HSE06 run on Lu6Ge4O17 [P2/c] finished: computed Eg (direct) = 5.38 eV, computed Eg^SOC = 5.36 eV, crystal density = 7.24 g/cm3, ΔE vs. competing phases = -8 meV atom⁻¹
HSE06 run on CaZn2F6 [Pbcn] finished: computed Eg (direct) = 7.00 eV
HSE06 run on Cs2Hg3Se4 [Ibam] finished: computed Eg (direct) = 2.28 eV, computed Eg^SOC = 2.20 eV [observed: band gap 2.6 eV, band gap 2.1 eV]
HSE06 run on spinel cadmium indium sulfide finished: computed Eg (direct) = 2.35 eV, computed Eg^SOC = 2.22 eV [observed: smallest direct gap 2.5 eV (300 K, reflectivity), band gap 2.3 eV (spinel)]
HSE06 run on Lu2Te4O11 [C2/c] finished: computed Eg (direct) = 4.78 eV, crystal density = 7.06 g/cm3, ΔE vs. competing phases = 4 meV atom⁻¹
HSE06 run on Ge2Te3 [C2/c] finished: computed Eg (direct) = 1.34 eV
HSE06 run on NdZnAsO [P4/nmm] (remark: 4f levels left out) finished: computed Eg (direct) = 1.64 eV, computed Eg^SOC = 1.53 eV [observed: optical gap 1.9 eV (roughly, at an unstated temperature, by optical measurement)]
HSE06 run on Ba3Sc2O6 [I4/mmm] finished: computed Eg (direct) = 3.42 eV, computed Eg^SOC = 3.42 eV